Computed values

PBE+D3(BJ) gives a sheet of HfZrSe6 (space group Pm) (1 layer) a mean NN distance of 2.558 Å, a vertical height h between the lowest and highest atoms of 6.188 Å, an a of 3.715 Å and a b of 5.371 Å.
r2SCAN meta-GGA gives 3C-SiC a calculated width of the largest electronic gap close to EF of 1.730 eV and a calculated HOMO-LUMO energy gap ΔEHL of 1.730 eV. In the lab, SiC (F-43m) shows a band gap of 2.36 eV (3C, 298 K).
DFT (PBEsol) gives the (111) surface plane of Cu3Au-type Cu3Pt (4.2 Å thick film) a mean NN distance of 2.526 Å, a film thickness measured between the outermost atomic centers of 2.144 Å and a minimum distance between any two atoms of 2.518 Å.
HSE06 hybrid DFT gives neutral La_Cu in delafossite LaCuO2 (space group R-3m, #166) (simulation box of 32 atoms) a calculated width of the largest electronic gap close to EF of 2.482 eV and a calculated HOMO-LUMO energy gap ΔEHL of 0.000 eV.
r2SCAN meta-GGA predicts that F substituting for O in Na2MoO4 (space group I41/amd) (1 in 16) has a substitution energy of 0.57 eV.
MACE-MPA-0 (machine-learned potential) predicts that Mg3Tm (space group Pm-3m, #221) has a formation enthalpy of -0.04 eV per atom.
DFT-LDA gives Cd8Zn8SbSe11Te4 (space group Fmm2) a calculated width of the largest electronic gap close to EF of 0.255 eV and a calculated HOMO-LUMO energy gap ΔEHL of 0.000 eV.
DFT (PBE) predicts that N substituting for O in ferroelectric LiTaO3 (space group R3c) (4.17% N) has a net spin magnetic moment per cell of 1 Bohr magnetons and a maximum site-projected spin moment of 0.752 Bohr magnetons.
DFT (PBE) gives the (11-20) surface plane of TaWN2 (space group P-6m2, #187) (5.8 Å thick film) a mean NN distance of 2.099 Å, a film thickness measured between the outermost atomic centers of 4.227 Å and a minimum distance between any two atoms of 2.044 Å.
SevenNet-0 (machine-learned potential) gives neutral v_Sn (site 3 of 3) in ordered Sn0.75Ge0.25O2 (space group Pmmm, #47) (24-atom supercell, elemental reference states) a formation enthalpy of 11.65 eV.
DFT (PBE) predicts that neutral Te_Se in ordered CrSe0.5Te0.5 (space group P-3m1, #164) (simulation box of 32 atoms) has an electronic density of states near the Fermi level (within about 0.4 eV) of 0.559 states/eV per atom, a spin polarization ratio near the Fermi energy of 54.04 %, a net spin magnetic moment per cell of 62.54 Bohr magnetons and a maximum site-projected spin moment of 3.654 Bohr magnetons.
DFT (PBEsol) predicts that ordered Sn0.25Ge0.75Se0.5S0.5 (space group Pm, #6) has a formation enthalpy of -0.28 eV per atom.
DFT (PBE) predicts that a freestanding sheet of BiSbBr6 has a formation enthalpy of -0.80 eV per atom.
SCAN gives Sb4SeTe5 (space group P1) a calculated HOMO-LUMO energy gap ΔEHL of 0.169 eV.
HSE06@PBE predicts that the (110) surface of Na4H3F (space group P4/mmm) (7.1 Å film) has an ionization energy of 5.02 eV.
revPBE gives Ni2PdAu (space group Pmm2, #25) a total magnetic moment per atom of 0.39 μB per atom.
DFT (PBE) predicts that ordered Cs2LiIn0.5Ga0.5Cl6 (space group I4/mmm, #139) has an electron band mass of 0.65 mₑ.
MS2 gives rock-salt InN (space group Fm-3m) a polycrystalline longitudinal sound velocity of 5.917 km/s, a transverse elastic wave velocity in the polycrystal of 3.393 km/s and an elastic Debye temperature θD of 482.4 K. In experiments on InN (P63mc), the Debye temperature is 660 K (calorimetric, fit over narrow temperature range, heat capacity Debye fit).
PET-MAD-S 1.6 (machine-learned potential) predicts that BeZn2S3 (space group P3m1) has an elastic constant C44 of 37.61 GPa, a VRH Poisson's ratio of 0.280, a polycrystalline longitudinal sound velocity of 6.086 km/s, a transverse elastic wave velocity in the polycrystal of 3.365 km/s and an elastic Debye temperature θD of 427.0 K.
HSE03 predicts that the (100) surface plane of YNbO4 (space group P2_1, #4) (15.3 Å thick film) has a calculated band gap of 3.76 eV. Experiment gives bulk YNbO4 (C2/c) a band gap of 4.4 eV (transmittance).
DFT (PBEsol) predicts that neutral Zn_Hg (site 3 of 3) in ordered Mg0.2Hg0.6Zn0.2Te (space group Imm2, #44) (simulation box of 30 atoms) has a mean outward NN displacement Δr around the defect of -0.160 Å and a largest displacement of a host atom of 0.176 Å.
r2SCAN meta-GGA predicts that the (110) surface plane of LiMg2Pt (space group Fm-3m, #225) (9.0 Å thick film) has a work function Φ of 3.91 eV.
PBE+D3(BJ) predicts that a freestanding sheet of 3R-NbSe2 (thickness of 3 layers) has a work function Φ of 5.54 eV. When NbSe2 (P63/mmc) is measured, the work function is 5.9 eV.
r2SCAN+rVV10 predicts that neutral v_Zn in body-centered tetragonal ZnO ((001) biaxial strain ε = +3%, 32-atom cell, O-rich limit) has a formation enthalpy of 2.75 eV.
DFT (PBEsol) predicts that the (11-20) surface plane of rhombohedral LaOF (4.0 Å thick film) has a calculated smallest valence-to-conduction band gap at the same k-point of 3.744 eV.
MACE-MPA-0 (machine-learned potential) predicts that ordered K0.5Li0.5BiO3 (space group R32, #155) has a volume of 14.2 Å³/atom.
DFT (PBE) predicts that the (110) surface of rock-salt PbSe (space group Fm-3m) (17.5 Å film) (remark: doubtful: it includes the strain energy of another functional's geometry) has a surface energy of 0.30 J/m².
DFT (PBEsol) gives Zr_Ti in TiTaRu2 (space group P4/mmm, #123) (1 of 8 replaced) a substitution energy of 0.51 eV.
DFT-LDA gives potarite (PdHg) (space group P4/mmm) an electronic density of states near the Fermi level (within about 0.2 eV) of 0.251 states/eV per atom and a Fermi velocity averaged over the Fermi surface of 9.898 10⁵ m/s.
WC predicts that a neutral Nb vacancy in perovskite-type RbNbO3 (space group Amm2) (30-atom cell) has a net spin magnetic moment per cell of 1 Bohr magnetons and a maximum site-projected spin moment of 0.346 Bohr magnetons.
DFT (PBEsol) predicts that the (11-20) surface of Li2TaSbO6 (space group R-3) (5.2 Å film) has an EA of 4.09 eV.
DFT-LDA predicts that Al3PAs2 (space group I-4m2) has a volume of 21.7 Å³/atom.